Calculated properties

Compound; Space group; Case; Method; Remark; Result; lab value
CaMnO₃; R3̄; -; r2SCAN meta-GGA; -; largest on-site spin moment 2.789 μB; CaMnO3 (perovskite, Pnma): ordered moment 2.7 μB (for Mn, 97% of Mn as Mn4+)
BaO₆PbTi₂; P4mm; -; SCAN; doubtful: it includes the strain energy of another functional's geometry; ΔHf -3.02 eV atom⁻¹; -
FeTe; Fm3̄m; -; rev-vdW-DF2; not the ground state; magnetization M 1.30 μB per atom; -
ordered ZnS₀.₅Se₀.₅; P3m1; +2% uniaxial strain along [11-20]; DFT-LDA; -; V/N 20.1 A^3/atom; -
ordered Cd₀.₂Hg₀.₈S; I4̄m2; -; Stillinger-Weber (force field); -; V/N 25.1 A^3/atom; -
CoCuNi₂; C2/m; -; DFT (PBEsol); -; magnetization M 0.68 μB per atom; -
GeSiTiV; Pmm2; +3.6% biaxial strain in the (001) plane; DFT (PBE); -; out-of-plane strain normal to (001) -3.728 %; -
IrRh; P4/mmm; -0.75% biaxial strain in the (001) plane; DFT (PBE); -; out-of-plane strain normal to (001) 0.617 %; -
TiTaNbC3; I4mm; -; r²SCAN+rVV10; -; density of electronic states g(E) within roughly 0.2 eV on either side of the Fermi level 0.317 states/eV per atom; -
CdZnW2O6; R3; -; DFT (PBE); -; density of electronic states g(E) within roughly 0.2 eV on either side of the Fermi level 0.455 states/eV per atom; -
In3GaSe3S; P3m1; -1% biaxial strain in the (0001) plane; r²SCAN+D3(BJ); -; calculated Eg 1.16 eV; -
GaAl2; P-3m1; +2.4% biaxial strain in the (0001) plane, other dimensions held; DFT-LDA; -; lowest zone-centre optic mode frequency (negative when imaginary) 53.25 1/cm; -
SrTi2ZrO6; P4/mmm; at 12 GPa; r2SCAN meta-GGA; doubtful; largest on-site spin moment 0.001 μB; -
PtSeTe; P3m1; -3.6% biaxial strain in the (10-10) plane, other dimensions held; rev-vdW-DF2; doubtful; strain energy per atom 32.46 meV atom⁻¹; -
BiBr₆Cs₂Tl; Fm3̄m; +1.5% biaxial strain in the (001) plane; DFT (PBE); -; V/N 45.3 A^3/atom; -
BiSbTe₃; -; nanosheet; HSE06@PBE; doubtful; conduction band minimum below the vacuum level 3.98 eV; -
MgHfO3; P4mm; -; GW (G0W0 from PBE); -; calculated Eg^dir 3.788 eV; -
AgFe; R3̄m; -; DFT (PBE); -; V/N 15.1 A^3/atom; -
Mg5Cd3S8; P222; -; PET-MAD-S 1.6 (machine-learned potential); -; lowest zone-centre optic mode frequency (negative when imaginary) 56.78 1/cm; -
ordered GeS₀.₅Se₀.₅; P2₁/m; +4.5% shear strain between [100] and [010]; GLLB-SC; -; mh* (harmonic average over directions) 0.548 m0; -
O₄RuTi; Cmmm; +3.6% shear strain between [001] and [010]; DFT (PBE); -; calculated Eg 0.00 eV; -
AlB2; P6/mmm; -; DFT (PBE); without LO-TO splitting; highest phonon wavenumber at q = 0 (without LO–TO splitting) 974 1/cm; highest zone-centre phonon 980 cm⁻¹ (hexagonal AlB2-type, Raman scattering)
ordered NaSbTe₀.₅Se₁.₅; Pm; -; DFT (PBEsol); without LO-TO splitting; highest phonon wavenumber at q = 0 (without LO–TO splitting) 187 1/cm; -
ordered Si₀.₅Ge₀.₂₅Sn₀.₂₅; P4̄m2; -1.2% biaxial strain in the (001) plane; GFN1-xTB (tight binding); without LO-TO splitting; highest phonon wavenumber at q = 0 (without LO–TO splitting) 357 1/cm; -